Simulation summary

[MACE-MPA-0 (machine-learned potential)] GeZnSnO₄ (Pmma, #51): formation energy per atom = -1.45 eV atom⁻¹
[DFT-PBE] Hf₃NbTi₂C₆ (C2/m, #12): formation energy per atom = -0.90 eV atom⁻¹
[DFT-PBE] SnGa₇ (R3, #146): formation energy per atom = 0.04 eV atom⁻¹
[DFT-PBE] Li2TlIn (F-43m): formation energy per atom = -0.21 eV atom⁻¹
[DFT-PBE] ordered Ta₀.₅Nb₀.₅O₂ (Cmmm, #65): formation energy per atom = -2.52 eV atom⁻¹
[DFT (LDA)] copper antimony diselenide (R3m, #160): formation energy per atom = 0.03 eV atom⁻¹; vs measured: CuSbSe2 (Pnma): formation enthalpy = -98.5 kJ/mol, or -0.255 eV/atom (298 K, EMF)
[PET-MAD-S 1.6 (machine-learned potential)] molybdenum monocarbide (P6₃mc, #186): formation energy per atom = 0.15 eV atom⁻¹; vs measured: MoC (simple hexagonal, P-6m2): formation enthalpy = -8.4 kJ/mol (298 K)
[rSCAN] ordered Hf₀.₂₅Zr₀.₇₅N (P4/mmm, #123) (remark: doubtful: it includes the strain energy of another functional's geometry): formation energy per atom = -2.00 eV atom⁻¹
[DFT (LDA)] TaVS₅ (I4mm, #107) (remark: doubtful: it includes the strain energy of another functional's geometry): formation energy per atom = -0.48 eV atom⁻¹
[DFT-PBE] indium(III) hydride (Pm3̄m, #221): formation energy per atom = 0.33 eV atom⁻¹
[DFT (LDA)] ordered ReS₁.₅Te₀.₅ (P3m1, #156) (remark: doubtful: it includes the strain energy of another functional's geometry): formation energy per atom = -0.28 eV atom⁻¹
[rVV10] gallium mononitride (P6₃/mmc, #194): formation energy per atom = -0.12 eV atom⁻¹; vs measured: GaN (P63mc): formation enthalpy = -160 kJ/mol (298 K, thermochemical tables)